First-principles data

Within AM05, rock-salt RbF (Fm-3m, No. 225) is found to have a lattice parameter a of 5.690 Å. Experimentally, RbF (Fm-3m) has a = 5.64 Å (diffraction).
Within optB88-vdW, LiLuF4 (I41/a) is found to have a mean atomic volume of 11.7 Å³/atom.
YAB (YAl3(BO3)4) was studied in r2SCAN meta-GGA, where its lattice parameter a equals 9.286 Å and its lattice parameter c equals 7.224 Å. Measurements on it find a = 9.295, c = 7.243 Å (diffraction).
X2 phase Y2SiO5 was studied in r²SCAN+D3, where its calculated minimum vertical gap between the valence and conduction bands equals 5.53 eV. As measured, it has an optical gap of 6.69 eV (8 K).
Within rev-vdW-DF2, linnaeite (Co3S4) is found to have a m_spin(Co) of 0.00 μB.
Within SCAN, wurtzite-stannite Cu2MgSiS4 is found to have a ΔHf of -0.85 eV atom⁻¹.
Within PBEsol with its own U and V, La2Ti2O7 (P21, No. 4) (r2SCAN-optimized structure) is found to have a calculated bandgap of 3.98 eV. As measured, La2Ti2O7 (P21) has a band gap of 3.8 eV (monoclinic perovskite).
Within SCAN, zinc-blende BeTe is found to have a ΔHf of -0.44 eV atom⁻¹.
smithsonite (ZnCO3) (R-3c) was studied in DFT-LDA, where its second-order elastic constant C33 equals 175 GPa, its second-order elastic constant C44 equals 50.5 GPa and its second-order elastic constant C66 equals 80.0 GPa.
Within r²SCAN+D4, filled skutterudite CeRu4Sb12 (remark: in its own antiferromagnetic order) is found to have a magnetic moment of 0.00 μB/atom.
Within DFT (PBEsol), KAg2SbS4 (I-42m, No. 121) is found to have a calculated minimum vertical gap between the valence and conduction bands of 1.15 eV.
Pt2Si (I4/mmm) was studied in PET-MAD (a learned potential that was trained on r²SCAN), at its own relaxed structure and not DFT's, where its ΔHf equals -0.76 eV atom⁻¹. Experimentally, it has a formation enthalpy of -213 kJ/mol (298 K).